| crystal | space group | case | method | E_f [eV/atom] | lab value |
|---|---|---|---|---|---|
| Si2CO2 | P3 | - | r2SCAN+rVV10 | -1.89 | - |
| Ba2Sb2Te5 | I4/mmm, No. 139 | - | DFT-r2SCAN | -0.78 | - |
| SrZnO2 | Pnma, No. 62 | - | r2SCAN+U | -2.40 | - |
| Mn4Os2Zn2C | P4/mmm, No. 123 | - | DFT-r2SCAN | 0.00 | - |
| SbO2 | C2, No. 5 | - | DFT-r2SCAN | -1.33 | SbO2 (Pna21): formation enthalpy -453.6 kJ/mol (298 K, Kubaschewski thermochemical tables) |
| InNbRuS5 | R3m, No. 160 | - | r2SCAN+rVV10 | -0.69 | - |
| In4B | P4/mmm, No. 123 | - | DFT-r2SCAN | 0.13 | - |
| Au2RuMoO6 | C2 | - | DFT-r2SCAN | -1.04 | - |
| VFe2B4 | Immm, No. 71 | - | DFT-r2SCAN | -0.49 | - |
| Ga2SiS5 | P42/m | - | r2SCAN+rVV10 | -0.77 | - |
| MoMn3Ga2C2 | P3m1, No. 156 | - | DFT-r2SCAN | -0.15 | - |
| KCrSb | P4/nmm, No. 129 | - | r2SCAN+rVV10 | -0.31 | - |
| Ge2WSe7 | C2 | - | r2SCAN+rVV10 | -0.31 | - |
| Ti2Ge2O5 | Pnma | - | r2SCAN+U | -2.42 | - |
| AgGaSnO2 | P1 | no spin | r2SCAN+rVV10 | -1.29 | - |
| Co6BeSi12 | C2/m, No. 12 | - | DFT-r2SCAN | -0.34 | - |
| Hf2Ag3B3 | Cmcm, No. 63 | - | DFT-r2SCAN | -0.59 | - |
| Bi2Ti2O7 | Fd-3m, No. 227 | - | r2SCANh | -2.37 | - |
| Co2PtSn | I-4m2, No. 119 | - | DFT-r2SCAN | -0.04 | - |
| ScWAs3 | Cm, No. 8 | - | r2SCAN+rVV10 | -0.61 | - |
| Ag2O3 | Fdd2, No. 43 | treated as non-magnetic | DFT-r2SCAN | -0.04 | Ag2O3 (Fdd2): formation enthalpy 0.0703 eV/atom (298 K) |
| MnPdGe | Pnma, No. 62 | - | DFT-r2SCAN | -0.38 | - |
| Mg3RuO5 | Cc, No. 9 | - | DFT-r2SCAN | -2.28 | - |
| CuO | Pbcm | - | r2SCAN+U | -0.78 | CuO (monoclinic, C2/c): formation enthalpy -157.3 kJ/mol, or -0.8152 eV/atom |
| CaSi10N14 | P3m1, No. 156 | - | DFT-r2SCAN | -1.08 | - |
| ordered GaTe0.5S0.5 | P63mc, No. 186 | - | r2SCAN+rVV10 | -0.51 | - |
| MnAl2Sn | P4/mmm, No. 123 | - | DFT-r2SCAN | 0.10 | - |
| NiGa2Sb3 | Pm, No. 6 | - | r2SCAN+rVV10 | -0.16 | - |
| Bi3Ni3O11 | Pn-3, No. 201 | - | DFT-r2SCAN | -1.06 | - |
| Y3NiHfN5 | C2/m, No. 12 | - | DFT-r2SCAN | -1.60 | - |
| PdBe | P213 | - | DFT-r2SCAN | -0.46 | - |
| SrGaSn5 | R-3m, No. 166 | - | DFT-r2SCAN | -0.22 | - |